Calculated properties

Compound	Space group	System	Theory	Result	experiment
In2CrBr4	Cmce, No. 64	-	r²SCAN+rVV10 fit to orders, mean field	TC^MFA (total-energy mapping) 721 K	-
rubidium lead fluoride	R3c, No. 161	-	HSE06	calculated electronic band gap 5.21 eV	-
tin disulfide	P4_2/nmc, No. 137	-	r2SCAN	crystallographic density Dx 3.73 g/cm^3; atomization energy per atom 3.46 eV/atom	SnS2 (P-3m1): cohesive energy = 3.49 eV per atom (heats of formation); SnS2 (α): density = 4.5 g/cm³
Cs2Ag2ZrS4	C222, No. 21	-	HSEsol	formation enthalpy -1.19 eV/atom	-
Cr3OsO6(OH)2	C2/m, No. 12	-	r2SCAN	crystallographic density Dx 6.37 g/cm^3; ΔE vs. competing phases 14 meV atom⁻¹; atomization energy per atom 5.09 eV/atom	-
Tl4CdF6	I4/mmm, No. 139	-	DD-RSH-CAM with spin-orbit coupling	calculated energy by which the lowest direct gap exceeds the band gap with the DD-RSH-CAM functional 0.50 eV	-
LaSnSe	P4/nmm, No. 129	-	r²SCAN+rVV10	net magnetization 0.00 Bohr magnetons per atom	-
Sc4Hf3Os5	P4/mmm, No. 123	-	r2SCAN	net magnetization 0.09 Bohr magnetons per atom	-
Li2BeCl4	I-42m	-	r²SCAN, harmonic	softest optical mode frequency at the Γ point (r2SCAN, negative for an unstable mode) 76 cm-1; frequency of the top phonon branch at Γ at the r2SCAN level, ignoring LO-TO splitting 543 cm-1; lowest r2SCAN vibrational frequency among modes that double the unit cell (negative for an imaginary mode) 43 cm-1; phonon ω_min (r2SCAN, negative if imaginary, else 0) 0 cm-1; maximum phonon frequency (r2SCAN) 600 cm-1; mode-averaged phonon frequency ω_avg from the r2SCAN meta-GGA 254 cm-1	-
RbTaN2	I-42d, No. 122	-	PBE	crystallographic density Dx 6.05 g/cm^3; atomization energy per atom 5.77 eV/atom	-
Cs2HgSn	P-62m, No. 189	-	r²SCAN+rVV10	formation enthalpy -0.24 eV/atom	-
SrLaNiRuO6	R3, No. 146	-	r²SCAN+U	crystallographic density Dx 6.60 g/cm^3; ΔE vs. competing phases -25 meV atom⁻¹	-
manganese(III) fluoride	C2/c, No. 15	-	r²SCAN+U	calculated electronic band gap with the voids filled by Li atoms 0.92 eV	-
Tl2Ag3InTe4	P2_1/m, No. 11	-	r²SCAN+rVV10	atomic volume 30.2 A^3/atom	-
Mg2Mn2AsBr5	P-3m1, No. 164	-	r²SCAN+U+rVV10	calculated lowest direct bandgap 1.53 eV	-
HfCo4Ge2	P4_2/mnm, No. 136	-	PBE	formation enthalpy -0.31 eV/atom	-
BaNiC2N2	I41/amd	-	the learned potential PET-OMATPES, at its own relaxed structure and not DFT's	volume after relaxation with a machine learning potential 17.92 A^3/atom; ML-potential energy of formation for structures optimised with the same potential -0.222 eV/atom; MLIP energy above competing phases (MLIP-relaxed structures) 425 meV atom⁻¹	-
ZrTiAs	Pnma, No. 62	-	r2SCAN	formation enthalpy -1.10 eV/atom	-
FeOCl	Pmmn	double counting: following, kelvin: 600	PBEsol+DMFT at 600 K, paramagnetic	DMFT band gap in the paramagnetic phase 3.9 eV; maximum persistent local magnetic moment along one axis in the paramagnetic state (DMFT) 4.7 Bohr magnetons; maximum DMFT instantaneous local moment √⟨m_z²⟩ 4.74 Bohr magnetons	FeOCl (Pmmn): band gap = 1.9 eV
LiCo2Ge	Fm-3m	-	PBE	atomic volume 11.0 A^3/atom	volume = 11.41 Å³/atom (diffraction)
BaFeGaO4	P63	-	r²SCAN+U	atomic volume 16.2 A^3/atom	-
YNiPt2	Cmcm, No. 63	-	r2SCAN	net magnetization 0.00 Bohr magnetons per atom	-
BaAuO2Br	Ama2	compare: mixture	PBEsol	volume V from the PBE functional revised for solids (PBEsol) 21.55 A^3/atom; E_f (PBEsol) -1.248 eV/atom	-
LuO(IO3)	P21	-	HSE06	calculated lowest direct bandgap 4.21 eV; crystallographic density Dx 7.00 g/cm^3; ΔE vs. competing phases 36 meV atom⁻¹	-